DFT results

- ordered Mg0.25Zn0.75O(11-20) in P3m1, film 4.9 angstroms in thickness: HSE06@PBE valence band maximum below the vacuum level 7.31 eV
- ScZnInO4 in R3m: PBE heat of formation -2.18 eV per atom
- ordered YTa0.5Nb0.5O4 in P2, N-for-O substitution (NO) (site 3 of 4), doped with 12.5% nitrogen: mBJ calculated energy gap between occupied and unoccupied states 2.255 eV
- θ-Al2O3(001) in C2/m, film 21.9 angstroms in thickness: PBE0@PBE electron affinity (EA) 2.97 eV [observed: Al2O3 (phase not stated): electron affinity = 1.92 eV]
- Ge2STe in Cm, (010) surface, 6.0 Å film: LDA surface energy per unit area 0.51 J m-2
- ThTc2Si2 in I4/mmm, neutral Tc vacancy, under +1.6% of biaxial strain in the (001) plane (on the ordered crystal's own axes), 25-atom cell: AM05 DOS within ~0.4 eV of E_F 0.846 states/eV per atom
- TiAl2N3 in Pmmn: PBEsol lattice constant a 2.893 angstrom, b 4.104 angstrom, length of lattice vector c 8.805 angstrom, crystallographic density D_x 4.571 g/cm3, avg. NN distance r_NN 2.025 angstrom, smallest interatomic separation 2.009 angstrom
- Cu2SnS3 in Cc: PBE (remark: doubtful: it includes the strain energy of another functional's geometry) heat of formation -0.28 eV per atom [observed: formation enthalpy = -263.8 kJ/mol (powder, measured enthalpy of 2CuS + SnS reaction)]
- ordered CoGe0.25Si0.75 in R3, Ni-for-Co substitution (NiCo) (next to 6 Co, 1 Ge and 6 Si), substituted fraction x = 1/16: MACE-MPA-0 (machine-learned potential) substitution energy E_sub 0.18 eV
- ZrSiC2 in P3m1, (11-20) surface, 8.2 Å film: PBEsol (remark: doubtful: the cells may differ in a second way, such as a distortion that only some of them made, so their differences needn't come from the stated change) valence band maximum below the vacuum level 3.58 eV
- Ni2In3(10-10) in P-3m1, film 7.5 angstroms in thickness: PBEsol surface energy per unit area 1.42 J m-2
- Au2ZnSiO4 in P-3m1, N substituting for O (3-fold site), 25% N: PBE+D3(BJ) lattice constant a 2.912 angstrom, length of lattice vector c 12.35 angstrom, average bond length at the dopant site (3 nearest neighbors) 1.853 angstrom, volume change per atom -9.747 %
- Cu2Al3 in P-3m1, neutral O interstitial, 30-atom cell, Cu-rich: MACE-MPA-0 (machine-learned potential) E_form -2.77 eV
- ordered Ge0.25Si0.75 in P3m1, As-for-Si substitution (AsSi) (site 5 of 9), substituted fraction x = 1/27: r²SCAN substitution energy E_sub 0.64 eV
- anti-CdI2-type Ag2F(11-20), film 4.6 angstroms in thickness: MACE-MPA-0 (machine-learned potential) surface energy per unit area 0.64 J m-2
- Ti2O, (10-11) film, about 11 Å thick, with Co for the outermost Ti: r²SCAN calculated electronic band gap 0.00 eV
- SrMg2CO(11-20) in P3m1, film 5.6 angstroms in thickness: vdW-DF-cx (remark: doubtful: it includes the strain energy of another functional's geometry) surface energy per unit area 1.28 J m-2
- TaNb2C3 in I4/mmm, (001) surface, 20.2 Å film: PBEsol+SOC work function Φ 3.73 eV
- ZnAl2O4 in I4_1/amd, Hg-for-Al substitution (HgAl), substituted fraction x = 1/8: MACE-MPA-0+D3(BJ) (machine-learned potential) substitution energy E_sub 9.27 eV
- orthorhombic CaMnO3(100), film 7.9 angstroms in thickness: PBEsol (remark: not the ground state) valence band maximum below the vacuum level 5.47 eV
- ZrSi2N4 in P21/m: GFN1-xTB (tight binding) (remark: doubtful) electron effective mass m* 5.20 m0
- ZrTiSn2S8, sheet: LDA alloy formation energy referenced to the corresponding ZrSnS4 and TiSnS4 sheets 3.214 meV per atom
- Au2In3Sn in R-3m, Cd-for-Au substitution (CdAu) (next to 5 In and 3 Sn), doped with 8.33% cadmium: r²SCAN lattice constant a 4.668 angstrom, length of lattice vector c 46.57 angstrom, average bond length at the dopant site (8 nearest neighbors) 2.961 angstrom, volume change per atom 1.326 %
- NiPt7 in Fmmm, close pair: PBEsol (remark: doubtful) E(pair) − E(isolated defects) 0.002 eV